Calculated properties

DFT-LDA run on tetragonal SnSc2O2 (space group I4/mmm) finished: C33 = 128.4 GPa, C44 = 14.93 GPa, Poisson's ratio (Voigt–Reuss–Hill average) = 0.318
optPBE-vdW run on monoclinic AlIn3NP3 (space group Cm), neutral P vacancy defect (VP) (site 6 of 6), vs. pure elements, 48 atoms/cell (remark: doubtful: it includes the strain energy of another functional's geometry) finished: ΔE_f = 1.5 eV
r2SCAN meta-GGA run on rhombohedral AuPd2Ca4 (space group R-3m), (0001) surface, d_slab = 8.1 Å finished: electronic DOS in a window of about ±0.2 eV centered on the Fermi energy = 0.615 states/eV per atom
HSE06 hybrid DFT run on Zr3NbCu2 (space group P4/mmm), (110) surface, 9.3 Å film finished: work function Φ = 3.8 eV
HSE06 hybrid DFT run on Pd2GeO6, As substituting for O (AsO) (next to 2 Ge and 1 Pd) in a sheet, 1-in-30 replacement finished: cell parameter a = 2.998 Å, unit-cell parameter b = 15.49 Å, height difference Δz between the highest and lowest atoms = 2.862 Å, mean distance between the dopant and its 3 nearest neighbours = 2.475 Å, areal strain based on area per atom = 1.636 %
r2SCAN meta-GGA run on D022 Al3Ti (space group I4/mmm) finished: cell parameter a = 3.825 Å, lattice parameter c = 8.555 Å [measured: a = 3.849 Å (tetragonal)]
r2SCAN meta-GGA run on monoclinic AlCsSe2 (space group C2/c), (001) surface, d_slab = 22.2 Å finished: surface energy = 0.5 J/m2
r2SCAN meta-GGA run on rhombohedral Al2Ga4PAs5 (space group R3) finished: formation energy from the elements = -0.5 eV per atom
DFT (PBEsol) run on tetragonal Ga2AgRhLa (space group P4/nmm) finished: mean atomic volume = 20 Å^3/atom
CHGNet 0.3.0 (machine-learned potential) run on monoclinic PdBaO3 (space group C2/m), (100) surface, d_slab = 9.7 Å finished: surface energy = 0.3 J/m2
MVS run on Nb2Si (space group I4/mcm) finished: electronic DOS in a window of about ±0.2 eV centered on the Fermi energy = 0.628 states/eV per atom
rSCAN run on cubic NbCrSr2O6 (space group Fm-3m) (remark: not the ground state) finished: magnetic moment = 0.3 μB per atom
r2SCAN meta-GGA run on Y5Ru2Au (space group Fmmm) finished: electronic DOS in a window of about ±0.4 eV centered on the Fermi energy = 0.757 states/eV per atom
N12 run on rhombohedral AuK2Cs3As2 (space group R-3m), (11-20) surface, d_slab = 6.0 Å (remark: doubtful: it includes the strain energy of another functional's geometry) finished: surface energy = 0.1 J/m2
MS-B86bl run on Co3Fe4, (001)-cut slab, roughly 10 Å in thickness, a {100} face of the cubic parent, outermost iron substituted with ruthenium finished: work function Φ = 4.6 eV
HISS run on orthorhombic Cu2GeSe3 (space group Cmc21), (010) surface, d_slab = 10.1 Å finished: theoretical lowest direct bandgap = 1.783 eV [measured: bulk Cu2GeSe3 (Imm2): band gap = 0.78 eV]
DFT (PBEsol) run on tetragonal InPdZr6 (space group I4/mmm) finished: mean atomic volume = 21 Å^3/atom
r2SCAN meta-GGA run on Rh2Ni (space group Pmmn), (001) surface, 15.5 Å film finished: electronic DOS in a window of about ±0.2 eV centered on the Fermi energy = 1.211 states/eV per atom, spin polarisation near the Fermi level = -9.27 %, maximum local spin moment = 0.947 μB
r2SCAN+rVV10 run on monoclinic BiSn6Ni (space group C2/m), (110) surface, d_slab = 10.3 Å finished: surface energy = 0.7 J/m2
MEAM (force field) run on monoclinic Ni12CoMn2 (space group C2/m) finished: isotropic shear modulus μ (Hill approximation) = 82.59 GPa, modulus of elasticity (Hill average) = 215.2 GPa, ω_max(Γ) of the simulation cell = 297.7 1/cm, formation energy referenced to the R-3m phases of CoNi4 and MnNi4 = -9.058 meV/atom, Poisson's ratio (Voigt–Reuss–Hill average) = 0.303, longitudinal sound velocity v_l (polycrystalline) = 5.792 km/s
DFT (PBEsol) run on monoclinic Pb4SSeTe2 (space group Cm) finished: formation energy from the elements = -0.4 eV per atom
r2SCAN meta-GGA run on monoclinic HgCd2MgS4 (space group Pm), neutral Mg-on-Cd antisite defect (MgCd) (site 1 of 2), vs. pure elements, 32 atoms/cell finished: ΔE_f = -1.7 eV
r2SCAN meta-GGA run on tetragonal Co3Mn (space group I4/mmm), (100) surface, d_slab = 8.6 Å (remark: doubtful: it includes the strain energy of another functional's geometry) finished: surface energy = 1.9 J/m2
PET-MAD-S 1.6 (machine-learned potential) run on monoclinic Tl6SePo2 (space group C2/m) finished: lowest zone-center optical phonon frequency (negative if imaginary) = 12.43 1/cm